DFT results

Calculations on CsRbTiCl6 (F-43m) with SevenNet-l3i5 (machine-learned potential) yield a shear modulus (Hill average) of 4.10 GPa, a Young's modulus (Hill average) of 10.76 GPa, an elastic constant C11 of 13.39 GPa, an elastic constant C12 of 7.64 GPa, an elastic constant C44 of 5.20 GPa and a Poisson's ratio (Hill average) of 0.312.
With MACE-MPA-0 (machine-learned potential), we obtain for YSc2GaN4 (R-3m) a shear modulus (Hill average) of 97.48 GPa, a Young's modulus (Hill average) of 247.6 GPa, an elastic constant C11 of 326.4 GPa, an elastic constant C12 of 117.2 GPa, an elastic constant C13 of 91.71 GPa and an elastic constant C33 of 362.3 GPa.
With r2SCAN, we obtain for ScAlN2 (R-3m) (remark: doubtful: it includes the strain energy of another functional's geometry) an energy relative to the P4/mmm order of -116.5 meV/atom.
With optB86b-vdW, we obtain for strontium magnesium molybdate (I4/m) ([100] axis strained by +2.4%, remaining dimensions unchanged) a theoretical smallest direct gap of 2.248 eV. In the lab, unstrained Sr2MgMoO6 (I4/m) shows a band gap of 2.7 eV (powder, diffuse reflectance).
Calculations on In2CrFe3O9 (Ama2) with r2SCAN yield a largest spin moment on one atom of 4.030 μB.
With PBE0@PBE, we obtain for Zn2SnGeO6 (R3) a theoretical band gap of 4.03 eV.
Calculations on Sb2SeTe2 (R3m) (-0.5% [1-100] uniaxial strain) with PET-MAD-S 1.6+D3(BJ) (machine-learned potential) yield a volume of 30.6 Å³/atom. In the lab, unstrained Sb2SeTe2 (R-3m) shows a volume of 30.32 Å³/atom (302 K, diffraction).
Calculations on HfVSi2 (R-3m) with PBE yield a theoretical band gap of 0.00 eV.
With HSE06@PBE, we obtain for InGa2AlO6 (R3) a theoretical smallest direct gap of 4.154 eV.
With PBE, we obtain for rocksalt titanium nitride a volume of 9.6 Å³/atom. In experiments on TiN (Fm-3m), the volume is 9.51 Å³/atom (diffraction).
Calculations on Si3CSn2 (P3m1) ((0001)-plane biaxial strain: +3%) with PBEsol yield a volume of 21.6 Å³/atom.
Calculations on TiSSe (R3m) with PBE+D3(BJ) yield a mean Fermi velocity of 1.918 10⁵ m/s.
With PBE, we obtain for AlB2-type calcium disilicide a volume of 20.5 Å³/atom. Experimentally, CaSi2 (P-3m1) has a volume of 22.25 Å³/atom (diffraction).
Calculations on a 2D sheet of nickel(II) telluride with PBEsol yield a density of states within about 0.2 eV of the Fermi level of 0.994 states/eV per atom.
Calculations on In2AlSb3 (I-4m2) ((001)-plane biaxial strain: -0.5%) with PBEsol (remark: without LO-TO splitting) yield a highest zone-center phonon frequency of 307 cm-1.
Calculations on BST50 (Cm) with HSE06 yield a theoretical band gap of 3.76 eV. When Ba0.5Sr0.5TiO3 (alloy, Pm-3m) is measured, the optical gap is 3.05 eV (film, spin-coated at 5500 rpm on Si, annealed at 850 C, Tauc plot from reflectance).
With MACE-MPA-0 (machine-learned potential), we obtain for β-Si3N4 (P63/m) (+1.6% uniaxial strain along [0001]) a volume of 10.7 Å³/atom. In the lab, unstrained Si3N4 (P63/m) shows a volume of 10.39 Å³/atom (200 K, diffraction).
With PBEsol, we obtain for alpha-gallium nitride ((0001)-plane biaxial strain: -0.75%) a theoretical band gap of 1.70 eV. Measurements on unstrained GaN (wurtzite, P63mc) find a band gap of 3.4 eV (optical).
With PBE+D4, we obtain for Al2B2N3As (R3m) a density of states within about 0.2 eV of the Fermi level of 0.099 states/eV per atom.
With PBEsol, we obtain for Si2CGe (I-42d) (-1% biaxial strain in the (001) plane) a lowest optical phonon at the zone centre (negative if imaginary) of 145.9 cm⁻¹.
With r2SCAN, we obtain for a sheet of La2GeBr2 (+2.4% biaxial strain in its plane) an electron affinity of 4.04 eV.
Calculations on MgCd3Zn2Te6 (P3m1) ((0001)-plane biaxial strain: -1%) with PBE0@PBE yield a theoretical smallest direct gap of 2.424 eV.
Calculations on Si2N2O (Cmc21) (-3% biaxial strain in the (001) plane) with PBEsol yield a lattice constant a of 8.663 Å, a lattice constant b of 5.355 Å, a lattice constant c of 4.891 Å, a density of 2.933 g/cm³, a mean distance to the nearest neighbour of 1.661 Å and a shortest distance from O to its first shell of neighbours of 1.624 Å. In experiments on Si2N2O (Cmc21), a = 8.891, b = 5.478, c = 4.83 Å (diffraction, on the paper's own axes). In experiments on unstrained Si2N2O (orthorhombic, Cmc21), the density is 2.81 g/cm³ (theoretical (full) density).
With PBE, we obtain for CoNi5Al6 (P2/m) ((001)-plane biaxial strain: -0.8%) a net magnetic moment of 0.02 μB/atom.
Calculations on AlGaB2N4 (Amm2) (+2% uniaxial strain along [001], other dimensions held) with PBEsol yield a hole mass (harmonic mean over directions) of 0.616 m_e, an energy relative to the unstrained cell of 5.012 meV/atom and a uniaxial stress, positive in tension of 10.04 GPa.
Calculations on HgZnSSe (R3m) with HSE06@PBE yield a theoretical band gap of 1.22 eV.
With GW (G₀W₀@PBE), we obtain for calcium hydride fluoride (F-43m) a theoretical smallest direct gap of 8.490 eV.
With LDA, we obtain for CaF2-type nickel disilicide ((110)-plane biaxial strain: -2.4%) (remark: doubtful) a mean in-plane stress, positive in tension of -6.247 GPa.
With PET-OMAD-S (machine-learned potential), we obtain for Ti5MoIr6 (Pm) ((010)-plane biaxial strain: -0.75%) an energy relative to the unstrained cell of 1.788 meV/atom and a mean in-plane stress, positive in tension of -2.669 GPa.
Calculations on AlB5P6 (P-62m) (at 6 GPa) with PBE+D3(BJ) yield a volume of 14.2 Å³/atom.
Calculations on Pd4Se (P-421c) with r2SCAN yield a density of states within about 0.2 eV of the Fermi level of 0.462 states/eV per atom.
Calculations on In5AlN6 (P31m) with LDA (remark: doubtful: the gap is so narrow that the bands may be inverted) yield a hole mass (harmonic mean over directions) of 0.137 m_e.